DFT-LDA predicts that K2GeH6 in Fm-3m has a formation energy of -0.15 eV/atom.
PET-OMat-S (machine-learned potential) predicts that Ag2Ti in P4/nmm has a volume of 17.6 Å³/atom.
LDA (VWN) gives NbCo5 in P-62m a calculated band gap of 0.00 eV.
r²SCAN predicts that PtZnZr in P-62m has a lattice constant a of 7.156 Å, a lattice constant c of 3.528 Å, a density of 11.20 g/cm³, a mean distance to the nearest neighbour of 2.682 Å and a mean distance from Zr to its 11 nearest neighbours of 2.940 Å.
r2SCAN+D3(BJ) predicts that zirconium ditelluride in R-3m ([11-20] axis strained by +2.4%, remaining dimensions unchanged) (remark: without LO-TO splitting) has a highest zone-center phonon frequency of 210 cm-1.
GGA-PBEsol predicts that AgAuGe2La in I-4m2 has a bulk modulus of 100 GPa.
In the lab, AlAs (F-43m) shows a volume of 22.67 Å³/atom (diffraction). GFN1-xTB (tight binding) gives NiAs-type AlAs in P63/mmc (remark: doubtful: it relaxed to a cell whose proportions differ from the given one's by over 8%) a volume of 16.7 Å³/atom.
HSE gives rutile chromium dioxide (remark: not the ground state; doubtful) a calculated smallest direct gap of 1.358 eV.
mBEEF gives RbNaZnSe2 in I-4m2 a mean electron effective mass of 0.24 m_e.
r²SCAN gives OSc3W in Pm-3m a formation energy of -1.12 eV/atom.
In experiments on LaAu2Si2 (I4/mmm), the volume is 19.15 Å³/atom (diffraction). GGA-PBEsol predicts that LaAu2Si2 in Fmmm has a volume of 19.1 Å³/atom.
PET-OMat-S (machine-learned potential) predicts that GeMn2SiY in I4mm has a formation energy of -0.59 eV/atom.
vdW-DF2 gives FeInRh2 in P4/mmm (under 9 GPa pressure) a calculated band gap of 0.00 eV.
Measurements on PbS4Sb2 (zinckenite, P63) find a density of 5.16 g/cm³ (natural mineral, specific gravity). r2SCAN+rVV10 gives PbS4Sb2 in R-3m a density of 5.535 g/cm³, a mean distance to the nearest neighbour of 2.772 Å, a lattice constant a of 3.965 Å, a lattice constant c of 38.28 Å and a mean distance from the Sb site to its 6 nearest neighbours of 2.785 Å.
GGA-PBEsol predicts that Cu2MnS4Zr in Fmm2 has a volume of 19.4 Å³/atom.
GGA-PBEsol predicts that AuGe4Ni4PdRh2 in I4mm (biaxially strained by -0.8% in the (001) plane) has a volume of 13.1 Å³/atom.